formula & symmetry & case & theory & remark & result & lab value \\
\hline
BaPdP & P6$_3$/mmc & - & PET-MAD-S 1.6 (machine-learned potential) & - & volume 24.3 Å³ per atom & - \\
YIn2Ga2 & I4/mmm & - & N12 & - & density of states within about 0.2 eV of the Fermi level 0.398 states/eV per atom & - \\
ordered Cs$_{1.5}$Na$_{0.5}$Mo$_{0.5}$W$_{0.5}$O$_4$ & P3m1 & +1% biaxial strain in the (0001) plane & PET-MAD-S 1.6 (machine-learned potential) & - & energy relative to the unstrained cell 0.838 meV/atom; mean in-plane stress, positive in tension 0.642 GPa & - \\
Mn$_2$C & I4/mcm & on the lattice of Mn2B & LDA & - & magnetic moment 0.08 μB per atom & - \\
SbNbO4 & Cmc21 & +1.6% biaxial strain in the (001) plane, other dimensions held & PET-MAD-S 1.6+D3(BJ) (machine-learned potential) & without LO-TO splitting & highest zone-center phonon 853 cm⁻¹ & - \\
Ca2HfZrSb4 & P2/m & - & LAK & - & density of states within about 0.2 eV of the Fermi level 0.176 states/eV per atom & - \\
CdAlBiTe & R3m & - & LDA & doubtful: the gap is so narrow that the bands may be inverted & hole mass (harmonic mean over directions) 0.046 m_e & - \\
PbGeSi$_3$ & R3m & - & r2SCAN & - & volume 24.1 Å³ per atom & - \\
Rb2K2OBr2 & I4/mmm & - & HSE06 & - & lattice constant a 5.225 Å; lattice constant c 17.43 Å; density 2.966 g/cm³; mean distance to the nearest neighbour 2.910 Å & - \\
AuMnSb & P4/nmm & - & r2SCAN & not the ground state; doubtful & lowest optical phonon at the zone centre (negative if imaginary) -33.23 cm⁻¹ & - \\
ZrZnSi & P$\bar{6}$m2 & - & OFR2 & - & density of states within about 0.2 eV of the Fermi level 0.148 states/eV per atom & - \\
ordered AgAl$_{0.5}$Ga$_{0.5}$S$_2$ & I$\bar{4}$ & - & B3LYP & - & computed band gap 3.04 eV & - \\
ordered Mg$_{0.8}$Cd$_{0.2}$Te & R3m & - & TM & - & formation energy -0.73 eV per atom & - \\
ZnTe & R3m & - & HSE06 & - & computed smallest direct gap 2.246 eV & ZnTe (F-43m): band gap = 2.26 eV (bulk) \\
Na4CdN2 & R-3m & - & HSE06 & - & computed band gap 1.10 eV & - \\
chalcopyrite CdSnAs2 & I-42d & +2% uniaxial strain along [110] & r2SCAN & - & lowest optical phonon at the zone centre (negative if imaginary) 45.03 cm⁻¹ & - \\
zinc sulfide & P3m1 & +2% biaxial strain in the (11-20) plane & r2SCAN & - & volume 20.1 Å³ per atom & unstrained ZnS (10-layer polytype, P63mc): volume = 19.76 Å³/atom (diffraction) \\
perovskite potassium tantalate & - & +2.4% shear strain between [001] and [110] & HLE16 & - & mean electronic relative permittivity 5.527; long-wavelength refractive index (mean over directions) 2.351 & unstrained KTaO3 (Pm-3m): electronic permittivity = 4.3 (single crystal, infrared reflectivity); unstrained KTaO3 (cubic perovskite, Pm-3m): refractive index = 2.24 (at 633 nm, 298 K) \\
Ca$_3$Cd$_2$Al & P4/mmm & - & r2SCAN & - & density of states within about 0.2 eV of the Fermi level 0.499 states/eV per atom; Drude plasma energy (mean over directions) 5.523 eV; Drude plasma energy (in the basal plane) 5.739 eV; Drude plasma energy (along c) 5.064 eV; resistivity times mean free path, ρλ (mean over directions) 13.30 10⁻¹⁶ Ω m²; resistivity times mean free path, ρλ (in the basal plane) 12.07 10⁻¹⁶ Ω m² & - \\
In$_2$AsPSe$_6$Te$_2$ & P1 & - & r2SCAN50 & - & computed smallest direct gap 3.554 eV & - \\
Rb2PdBr4 & I4/mmm & - & HSE06 & - & volume 39.1 Å³ per atom & - \\
D022 VPt$_3$ & - & -0.75% uniaxial strain along [110] & HSE06 & without LO-TO splitting & highest zone-center phonon 215 cm⁻¹ & - \\
CaMgLa2 & Fm-3m & - & BLYP & - & volume 35.7 Å³ per atom & - \\
K2Li2SnTe4 & Fmm2 & - & PBEsol & - & transverse speed of sound in a polycrystal 1.577 km/s; elastic Debye temperature 166.6 K & - \\
Rh3AuAl4 & P4/mmm & - & r2SCAN & - & density of states within about 0.2 eV of the Fermi level 0.248 states/eV per atom & - \\
CsCaP & P4/nmm & +1% biaxial strain in the (001) plane & optB88-vdW & - & volume 34.7 Å³ per atom & - \\
ordered Rb$_2$Te$_{0.5}$Se$_{0.5}$ & P4/mmm & - & SevenNet-0 (machine-learned potential) & - & bulk modulus 12 GPa & - \\
Ba1 N2 Ti1 & P4/nmm & - & PET-OMAD-S (machine-learned potential) & - & volume 15.6 Å³ per atom & - \\
ordered AuIn$_{0.5}$Ga$_{0.5}$O$_2$ & Pmma & - & PBEsol & - & volume 13.3 Å³ per atom & - \\
Sr$_2$BiSbO$_6$ & R$\bar{3}$ & - & MACE-MPA-0 (machine-learned potential) & - & shear modulus (Hill average) 42.86 GPa; Young's modulus (Hill average) 114.6 GPa; elastic constant C11 206.7 GPa; elastic constant C12 102.9 GPa; elastic constant C13 72.10 GPa; elastic constant C33 162.7 GPa & - \\
KLa$_2$RuO$_6$ & C2/m & - & r2SCAN & not the ground state & lowest optical phonon at the zone centre (negative if imaginary) 60.68 cm⁻¹ & - \\
ZrSn$_2$S$_4$Se$_2$ & P3m1 & +3% uniaxial strain along [11-20] & DD-RSH-CAM & - & computed band gap 1.46 eV & - \\